Calculated properties

With PBEsol, we obtain for Ni$_{4}$B$_{3}$ (Pnma, No. 62) a volume of 8.2 Å³/atom. Experimentally, Ni4B3 (Pnma) has a volume of 8.36 Å³/atom (diffraction).

Calculations on Ba$_{3}$ZrTi$_{2}$O$_{9}$ (Amm2, No. 38) (-2% uniaxial strain along [100]) with PET-MAD-S 1.6 (machine-learned potential) yield a volume of 13.5 Å³/atom.

With r2SCAN, we obtain for Ta2Nb5VN8 (P3m1) (at 3 GPa) a change in volume of -1.228 %.

Calculations on rhombohedral HfNbO4 (R-3m) (uniaxial [0001] strain of +3.6%) with PBE yield a calculated band gap of 0.00 eV.